1. indium monosulfide in Cmce, no. 64: DFT (r2SCAN) high-frequency dielectric constant ε∞ (r2SCAN) 10.16
2. Ba(IO3)2·H2O in P-1, no. 2: DFT (r2SCAN) high-frequency dielectric constant ε∞ (r2SCAN) 3.32
3. aluminum antimonide in Pm-3n, no. 223: DFT (r2SCAN) high-frequency dielectric constant ε∞ (r2SCAN) 7.96 [experimental value: AlSb (F-43m): electronic permittivity = 10.24 (300 K)]
4. GaAl2F7 in Pmc21: DFT (r2SCAN) high-frequency dielectric constant ε∞ (r2SCAN) 4.95
5. Rb2MgCl4 in Pnma, no. 62: DFT (r2SCAN) high-frequency dielectric constant ε∞ (r2SCAN) 2.06
6. antimony pentasulfide in P2_1, no. 4: DFT (r2SCAN) high-frequency dielectric constant ε∞ (r2SCAN) 6.72
7. antifluorite lithium oxide: DFT (r2SCAN) high-frequency dielectric constant ε∞ (r2SCAN) 2.74 [experimental value: electronic permittivity = 2.68 (infrared reflectivity)]
8. Be4TeSe3 in P-43m, no. 215: DFT (r2SCAN) high-frequency dielectric constant ε∞ (r2SCAN) 5.94
9. LiCuO in I4_1/acd, no. 142: DFT (r2SCAN) high-frequency dielectric constant ε∞ (r2SCAN) 5.27
10. Sr2Sn2V4WMoO22 in P1, no. 1: DFT (r2SCAN) high-frequency dielectric constant ε∞ (r2SCAN) 3.94
11. Ga7AsN6 in R3, no. 146: DFT (r2SCAN) high-frequency dielectric constant ε∞ (r2SCAN) 6.66
12. Ag2CdO4 in I41/amd: DFT (r2SCAN) high-frequency dielectric constant ε∞ (r2SCAN) 6.84
13. CaGa2AlON3 in P3m1, no. 156: DFT (r2SCAN) high-frequency dielectric constant ε∞ (r2SCAN) 4.74
14. Li2MgNb4O8 in P2/m, no. 10: DFT (r2SCAN) high-frequency dielectric constant ε∞ (r2SCAN) 8.28
15. Rb2Er(SeO3)F3 in R3m: DFT (r2SCAN) high-frequency dielectric constant ε∞ (r2SCAN) 2.75
16. cesium selenite in P-3m1, no. 164: DFT (r2SCAN) high-frequency dielectric constant ε∞ (r2SCAN) 2.68